We ran r²SCAN + SOC on La2SbN in #62 and found that its r2SCAN+SOC band gap is 0.40 eV.

When Cs2RbSrF5 in #71 is calculated with r²SCAN + SOC, the r2SCAN+SOC band gap is 5.95 eV.

We ran r²SCAN + SOC on C10H15As5Cu2FeI2 in #2 and found that its r2SCAN+SOC band gap is 1.71 eV.

When BaIr4Se8 in #12 is calculated with r²SCAN + SOC, the r2SCAN+SOC band gap is 0.98 eV.

We ran r²SCAN + SOC on C6H14N4 in #15 and found that its r2SCAN+SOC band gap is 3.35 eV.

We ran r²SCAN + SOC on C11H9N5OS in P-1 and found that its r2SCAN+SOC band gap is 3.48 eV.

When AcScWO6 in #163 is calculated with r²SCAN + SOC, the r2SCAN+SOC band gap is 3.64 eV.

When C14H13Cl2NO3 in P-1 is calculated with r²SCAN + SOC, the r2SCAN+SOC band gap is 2.42 eV.

When NaLiBaGeS4 in #82 is calculated with r²SCAN + SOC, the r2SCAN+SOC band gap is 2.85 eV.

We ran r²SCAN + SOC on CsRbGeBr4 in #107 and found that its r2SCAN+SOC band gap is 1.22 eV.

When NaGaSeS in #9 is calculated with r²SCAN + SOC, the r2SCAN+SOC band gap is 2.81 eV.

When Li2BaGeSe3S in #8 is calculated with r²SCAN + SOC, the r2SCAN+SOC band gap is 1.89 eV.

When wurtzite LiBr is calculated with r²SCAN + SOC, the r2SCAN+SOC band gap is 5.49 eV. In the lab, LiBr (Fm-3m) shows a band gap of 7.6 eV.

When CsAlBP2O8(OH) in #14 is calculated with r²SCAN + SOC, the r2SCAN+SOC band gap is 6.04 eV.

We ran r²SCAN + SOC on BiGaRh2S6 in #11 and found that its r2SCAN+SOC band gap is 0.82 eV.

When C19H15NO5 in #2 is calculated with r²SCAN + SOC, the r2SCAN+SOC band gap is 3.28 eV.

We ran r²SCAN + SOC on ordered ZnSe0.8S0.2 in #160 and found that its r2SCAN+SOC band gap is 1.78 eV. In experiments on ZnSe0.8S0.2 (P63mc), the band gap is 2.84 eV (nanostructure, UV-vis absorption edge).

When Li6VO5Cl in #216 is calculated with r²SCAN + SOC, the r2SCAN+SOC band gap is 3.75 eV.

We ran r²SCAN + SOC on KNO2 in #8 and found that its r2SCAN+SOC band gap is 2.99 eV.

We ran r²SCAN + SOC on Rb2Ga2Sb2O7 in #164 and found that its r2SCAN+SOC band gap is 3.83 eV.

We ran r²SCAN + SOC on Na2InGaTe4 in #82 and found that its r2SCAN+SOC band gap is 1.74 eV.

When Tl2ThF6 in #189 is calculated with r²SCAN + SOC, the r2SCAN+SOC band gap is 3.99 eV.

We ran r²SCAN + SOC on MgSO4·5H2O in P-1 and found that its r2SCAN+SOC band gap is 5.88 eV.

When Cs2LiIrBr6 in P-3m1 is calculated with r²SCAN + SOC, the r2SCAN+SOC band gap is 1.85 eV.

We ran r²SCAN + SOC on C13H10O3S4 in #2 and found that its r2SCAN+SOC band gap is 0.72 eV.

When Mg6GeO8 in Fm-3m is calculated with r²SCAN + SOC, the r2SCAN+SOC band gap is 5.14 eV.

When K4BaBr6 in #63 is calculated with r²SCAN + SOC, the r2SCAN+SOC band gap is 4.88 eV.

We ran r²SCAN + SOC on Rb2AlBr5 in #107 and found that its r2SCAN+SOC band gap is 3.82 eV.

When RbGaPo2 in #140 is calculated with r²SCAN + SOC, the r2SCAN+SOC band gap is 0.10 eV.

We ran r²SCAN + SOC on Ra2TeSe2 in #139 and found that its r2SCAN+SOC band gap is 1.50 eV.

We ran r²SCAN + SOC on K3Y2BiO6 in #12 and found that its r2SCAN+SOC band gap is 3.19 eV.

When CsKCaCl4 in #107 is calculated with r²SCAN + SOC, the r2SCAN+SOC band gap is 5.69 eV.